tetragonal Ru2LaKO6 (P4/mmm) by GGA-PBEsol (remark: doubtful) => maximum local spin moment 0.188 μB
tetragonal ZrHfC2 (P4/mmm) by PET-MAD-S 1.6 (machine-learned potential) => frequency of the lowest Γ-point optical mode (negative values denote imaginary frequencies) 165.0 cm-1
wurtzite AlAs (P63mc) by revPBE+D3 => average volume per atom 23.1 Å³ per atom [measured: AlAs (F-43m): volume 22.67 Å³/atom (diffraction)]
rhombohedral NbSiC2 (R3m) by PET-OMat-S (machine-learned potential) => ΔHf 0.13 eV atom⁻¹
GaCr2C MAX phase (P63/mmc), +1.5% uniaxial strain along [1-100] by MACE-MPA-0 (machine-learned potential) => E_strain 1.947 meV/atom, applied uniaxial stress (σ > 0 for tension) 3.655 GPa
orthorhombic Nb2ZrPb3O9 (Cmmm), +0.8% biaxial strain in the (001) plane by GGA-PBEsol => calculated electronic band gap 0.00 eV
trigonal TaSiC2 (P3m1) by GGA-PBE (remark: doubtful: it includes the strain energy of another functional's geometry) => ΔHf 0.09 eV atom⁻¹
tetragonal PdSr2TeO6 (I4/m), on the lattice of Sr2NiTeO6 by WC => DOS within ~0.2 eV of EF 0.220 states/eV per atom
MnP-type FeAs (Pnma), +2.4% biaxial strain in the (010) plane by r²SCAN (remark: doubtful) => DOS within ~0.2 eV of EF 0.097 states/eV per atom
orthorhombic AlInSb2 (Ima2) by PET-OMat-S (machine-learned potential) => energy relative to the F-43m ordering -3.190 meV/atom
In2GaAlS6 (R3) by GGA-PBE => calculated Eg^dir 0.809 eV
trigonal ZnCd5O6 (P-3m1), +3% biaxial strain in the (0001) plane by GGA-PBEsol => a 3.366 Å, cell length c 15.62 Å, volumetric mass density 7.842 g cm⁻³, average nearest-neighbour interatomic distance 2.327 Å, smallest first-neighbour distance of zinc 2.230 Å, maximum distance from Zn to its first-shell neighbors 2.230 Å
tetragonal Ag6PAs (P4/mmm) by GGA-PBEsol => ΔHf 0.11 eV atom⁻¹
BiSbS3, two-dimensional (2D) nanosheet, +0.8% biaxial strain in its plane by GGA-PBEsol => calculated Eg^dir 1.466 eV
orthorhombic GaIn3Te2Se2 (F222), +1% uniaxial strain along [001] by GGA-PBEsol => calculated electronic band gap 0.00 eV
hexagonal CdSe by r²SCAN => frequency of the lowest Γ-point optical mode (negative values denote imaginary frequencies) 33.97 cm-1
monoclinic H2CdGeO4 (Pm), -3% biaxial strain in the (001) plane by GW (G₀W₀@PBE) => calculated electronic band gap 3.19 eV
trigonal In2Al4As4BiP (P3m1), at 3 GPa by r²SCAN => a 4.077 Å, cell length c 20.36 Å, volumetric mass density 4.971 g cm⁻³, average nearest-neighbour interatomic distance 2.466 Å, smallest first-neighbour distance of aluminum 2.331 Å, maximum distance from Al to its first-shell neighbors 2.693 Å
trigonal Ga3NPAs (P3m1), -1.2% biaxial strain in the (11-20) plane by PET-OMat-S (machine-learned potential) => average volume per atom 18.3 Å³ per atom
monoclinic Al3Sc2BN6 (Cm) by PET-OMat-S (machine-learned potential) (remark: without LO-TO splitting) => ω_max(Γ) 967 cm-1
InB2AlN4 (P3m1) by GW (G₀W₀@PBE) => calculated electronic band gap 1.83 eV
tetragonal Ni3Pd3CoMn (P-4m2), +1% uniaxial strain along [001] by GGA-PBEsol => calculated electronic band gap 0.00 eV
tetragonal GaMoAs (I4mm), -1.6% biaxial strain in the (110) plane by PET-OMAD-S (machine-learned potential) => E_strain 10.14 meV/atom, mean in-plane stress σ∥ (positive = tensile) -7.081 GPa
trigonal Sc2Y3BN6 (P3m1) by GGA-PBE => average volume per atom 12.1 Å³ per atom
PbZnS2 (P-6m2) by r2SCAN+rVV10 => ΔHf -0.59 eV atom⁻¹
tetragonal In2PSb (P4/mmm) by GGA-PBEsol => average volume per atom 24.1 Å³ per atom
orthorhombic AlCuH4 (Cmmm) by r2SCAN+rVV10 => calculated electronic band gap 0.00 eV
graphite (C) (P63/mmc), +3% biaxial strain in the (0001) plane, other dimensions held by vdW-DF => E_strain 54.78 meV/atom, mean in-plane stress σ∥ (positive = tensile) 29.55 GPa
VReS4 (P-6m2), at 2 GPa by GGA-PBEsol => DOS within ~0.2 eV of EF 0.845 states/eV per atom
trigonal Ge3Si3C2 (P3m1) by DFT-LDA => average volume per atom 17.0 Å³ per atom
rhombohedral AlGaIn2O6 (R3), +2.4% biaxial strain in the (0001) plane, other dimensions held by GGA-PBEsol (remark: doubtful) => direction-averaged hole mass mh (harmonic mean) 1.984 m_0, E_strain 17.91 meV/atom
trigonal TaHfVC3 (P-3m1), -0.8% uniaxial strain along [0001] by PET-OMat-S (machine-learned potential) => average volume per atom 10.9 Å³ per atom